First-principles data

Hg2 Mg3 Se6 Zn1 (P3m1) was studied in LDA, where its theoretical E_g equals 0.25 eV. hexagonal LiO was studied in HSE06, where its theoretical E_g equals 4.33 eV. In experiments on it, the optical gap is 3.0 eV (powder, 295 K, UV/Vis diffuse reflectance). Within SCAN, In2 P1 Te1 (P4/mmm) is found to have a theoretical E_g of 0.00 eV. Within HSE06, YO2 (Immm) is found to have a theoretical E_g of 5.17 eV.